DFT results

According to HISS, MgGe2O5 (space group Cmcm) has a computed VBM–CBM gap of 5.4 eV.

According to HSE, LiGeNO (space group R3m) has a computed VBM–CBM gap of 4.1 eV.

According to revM11, GeSi5 (space group P2/m) has a computed VBM–CBM gap of 4.7 eV.

According to HSE, Ti2Pd2Au2InAl (space group P-4m2) has a computed VBM–CBM gap of 0.0 eV.

According to WC, LiSr2AgP2 (space group P-6m2) has a computed VBM–CBM gap of 0.6 eV.

According to HISS, Cd4Bi6O13 (space group Amm2) (on the lattice of Ca4Bi6O13) has a computed VBM–CBM gap of 3.4 eV.

At the TPSS level, RhPt5 (space group Cmmm) (-1.5% biaxial strain parallel to (010)) shows a computed VBM–CBM gap of 0.0 eV.

According to HSE, rutile germanium oxide (+2.4% [110] uniaxial strain) has a computed VBM–CBM gap of 3.5 eV. When unstrained GeO2 (rutile, P42/mnm) is measured, the band gap is 4.68 eV (10 K, optical absorption).

At the HSE level, CuAg3 (space group Pm-3m) (constrained to the PdAg3 lattice) shows a computed VBM–CBM gap of 0.0 eV.

According to GAM, vanadium (V) (space group Pm-3n) has a computed VBM–CBM gap of 0.0 eV. As measured, V (Im-3m) has a band gap of 0 eV (a metal, no gap).

At the r²SCAN level, BiTeF (space group P63mc) shows a computed VBM–CBM gap of 1.5 eV.

At the HSE level, NBT (NaBiTi2O6) (space group Imm2) (remark: doubtful: this method may have relaxed the cell to another structure than the given one) shows a computed VBM–CBM gap of 4.1 eV. Experiment gives Na0.5Bi0.5TiO3 (alloy, R3c) an optical gap of 3.03 eV (ceramic, direct-gap Tauc plot, UV-visible Tauc plot).

According to HSE, Ta5Pt (space group C2/m) (+1.5% biaxial strain in the (100) plane, other dimensions held) has a computed VBM–CBM gap of 0.0 eV.

At the HSE06+D3 level, SbNS2Cl6 (space group Immm) (at a pressure of 2 GPa) shows a computed VBM–CBM gap of 2.6 eV.

At the HSE level, AlBN2 (space group P3m1) (at 6 GPa) shows a computed VBM–CBM gap of 5.6 eV.

According to GW (G0W0 from r2SCAN), Na2ZnSiTe4 (space group I-4) has a computed VBM–CBM gap of 2.9 eV.

At the r²SCAN level, AgAu3SnSb (space group Pmm2) shows a computed VBM–CBM gap of 0.0 eV.

At the HSE level, MgCdTe2 (space group R3m) shows a computed VBM–CBM gap of 2.2 eV.

According to r2SCANh, Cd4SSe3 (space group Pm) (-1.6% biaxial strain parallel to (001)) has a computed VBM–CBM gap of 1.7 eV.

At the HSE level, tin(II) sulfide (SnS) (space group P3m1) (+0.75% biaxial strain parallel to (0001)) shows a computed VBM–CBM gap of 0.6 eV. As measured, unstrained SnS (alpha-SnS, orthorhombic Pnma) has a band gap of 1.05 eV.

According to r²SCAN, K2Li2SnTe4 (space group Fmm2) has a computed VBM–CBM gap of 1.4 eV.

At the HSE level, hexagonal WSi2 (space group P6222) (+1.6% uniaxial strain along [11-20], other dimensions held) shows a computed VBM–CBM gap of 0.3 eV. As measured, WSi2 (hexagonal, P6222) has a band gap of 0.4 eV (film, thermal gap from intrinsic region above 800 K, metastable phase, sheet resistivity vs temperature).

According to optB88-vdW, MoCu2 (space group I4/mmm) has a computed VBM–CBM gap of 0.0 eV.

According to vdW-DF2, rock-salt cesium fluoride (space group Fm-3m) has a computed VBM–CBM gap of 5.1 eV. Experimentally, it has a band gap of 9.9 eV.